When a (111)-oriented monoclinic ordered Zr₀.₅Ti₀.₅CrGe surface [P2₁/m, No. 11] is calculated with DFT (r2SCAN), the vacuum work function is 3.84 eV. When tetragonal CdCuO₂ [I4₁/a, No. 88] is calculated with DFT (r2SCAN), the incompressibility is 130 GPa. We ran DFT (r2SCAN) on tetragonal CuNiFe₂Y₂Er₂C₄ [P4̄m2, No. 115] (remark: 4f moments left out) and found that its total magnetic moment per atom is 0.00 μ_B/atom. When trigonal BeLiNaS₂ [P3m1, No. 156] is calculated with diffusion Monte Carlo on cohesion (with LDA's fixed nodes), the diffusion Monte Carlo cohesive energy is 3.66 eV atom⁻¹. We ran DFT (r2SCAN) on orthorhombic Nb₂CaO₄ [Pbcm, No. 57] and found that its total magnetic moment per atom is 0.00 μ_B/atom. We ran DFT (r2SCAN) on trigonal H₂Si₂O₃ [P321, No. 150] and found that its V/N is 15.3 Å³ per atom. In experiments on H2Si2O3 (R-3), the volume is 12.80 Å³/atom (29 K, diffraction). We ran DFT (r2SCAN) on rhombohedral ordered W₀.₅Mo₀.₅CrC₂ [R3̄m, No. 166] and found that its E_f is 0.18 eV atom⁻¹. When CsRb2In6 [I4/mmm] is calculated with the RPA on the volume (on r²SCAN's orbitals), the V0 (RPA) is 40.56 Å³ per atom.